Simulation summary

Within HISS, a neutral Te-on-Ni antisite in NiTeO2 (space group R-3m) (32-atom cell) is found to have a maximum atom-resolved spin moment of 1.763 Bohr magnetons.

Zr_Ac in ScAcO3 (space group Imma, #74) (1 in 8) was studied in DFT-LDA (remark: doubtful: differences from other cells or methods may come from unequal k-meshes, smearings or other settings), where its maximum atom-resolved spin moment equals 0.551 Bohr magnetons.

Within GGA-PBEsol, a (001)-oriented surface of Fe (space group Fm-3m, #225) (3.4 Å film) (remark: doubtful) is found to have a maximum atom-resolved spin moment of 2.627 Bohr magnetons.

VHfF6 (space group Fm-3m, #225) was studied in TM, where its maximum atom-resolved spin moment equals 2.648 Bohr magnetons.

Within WC, RbH4VO2F4 (space group C2/c, #15) is found to have a maximum atom-resolved spin moment of 1.793 Bohr magnetons.

MgV2O5 (space group Cmcm) was studied in r2SCAN meta-GGA, where its maximum atom-resolved spin moment equals 0.778 Bohr magnetons.

Within r2SCAN meta-GGA, a (100)-oriented surface of NbVO4 (space group P-421m, #113) (9.4 Å film) is found to have a maximum atom-resolved spin moment of 1.849 Bohr magnetons.

A (11-20)-oriented surface of BiCoRbCl6 (space group P312, #149) (10.0 Å film) was studied in r2SCAN+rVV10, where its maximum atom-resolved spin moment equals 2.641 Bohr magnetons.

Within LDA+U, Mo2Cu3O9 (space group P-1, #2) is found to have a maximum atom-resolved spin moment of 0.636 Bohr magnetons. Experimentally, Mo2Cu3O9 (monoclinic P2_1/m, P21/m) has an ordered moment of 0.57 μB (for Cu, 1.6 K, neutron powder diffraction).

Within optB86b-vdW, FeZn14S6Se9 (space group P1, #1) is found to have a maximum atom-resolved spin moment of 3.265 Bohr magnetons.

Vanadium at the Sn position in 2H-SnS2 (1 in 9) was studied in r2SCAN+rVV10, where its maximum atom-resolved spin moment equals 1.185 Bohr magnetons.

A (100)-oriented surface of Ga2Co2Sr (space group I4/mmm, #139) (8.3 Å film) was studied in HSE06 hybrid DFT, where its maximum atom-resolved spin moment equals 1.883 Bohr magnetons.

Within r2SCAN meta-GGA, a (110)-oriented surface of VMgO3 (space group Cmcm, #63) (18.6 Å film) is found to have a maximum atom-resolved spin moment of 0.790 Bohr magnetons.

Within GAM, Co15FeNb16Si16 (space group I-43m, #217) (remark: doubtful) is found to have a maximum atom-resolved spin moment of 0.169 Bohr magnetons.

quadruple perovskite Mn4Cu3CaO12 (space group Im-3, #204) was studied in mBEEF, where its maximum atom-resolved spin moment equals 2.857 Bohr magnetons.

A (100)-oriented surface of MoKPO5Cl (space group P4/nmm, #129) (12.9 Å film) was studied in HSE06 hybrid DFT, where its maximum atom-resolved spin moment equals 0.495 Bohr magnetons.

Within GGA-PBEsol, Re_Si in SiO2 (space group P6322, #182) (8.33% Re) (remark: doubtful: differences from other cells or methods may come from unequal k-meshes, smearings or other settings) is found to have a maximum atom-resolved spin moment of 0.474 Bohr magnetons.

HfZr4Co5 (space group P4/mmm) was studied in r2SCAN meta-GGA (remark: doubtful), where its maximum atom-resolved spin moment equals 1.470 Bohr magnetons.

Vanadium at the Ti position (site 3 of 3) in Ti3PbO7 (space group P21/m, #11) (1 in 12) was studied in GGA-PBEsol (remark: doubtful: differences from other cells or methods may come from unequal k-meshes, smearings or other settings), where its maximum atom-resolved spin moment equals 0.669 Bohr magnetons.

Within GGA-PBEsol, V2CuO6 (space group P-1, #2) is found to have a maximum atom-resolved spin moment of 0.543 Bohr magnetons. In the lab, it shows an ordered moment of 0.72 μB (triclinic, for Cu, 0 K, powder neutron diffraction with NMR extrapolation).

LuVO3 (space group Pnma) was studied in r2SCAN meta-GGA, where its maximum atom-resolved spin moment equals 1.617 Bohr magnetons. In experiments on LuVO3 (Pnma), the ordered moment is 1.2 μB (single crystal, for V, single-crystal neutron diffraction and spherical neutron polarimetry).

MnTlLi2Br6 (space group P-1, #2) was studied in r2SCAN+rVV10, where its maximum atom-resolved spin moment equals 3.939 Bohr magnetons.

Within SOGGA, trirutile-type Ta2NiO6 is found to have a maximum atom-resolved spin moment of 1.549 Bohr magnetons. In the lab, it shows an ordered moment of 1.93 μB (tri-rutile, for Ni, 2 K, neutron powder diffraction).

Within vdW-DF-cx, neutral H_i in PH4Br (space group P4/nmm, #129) (48-atom cell) (remark: doubtful: differences from other cells or methods may come from unequal k-meshes, smearings or other settings) is found to have a maximum atom-resolved spin moment of 0.272 Bohr magnetons.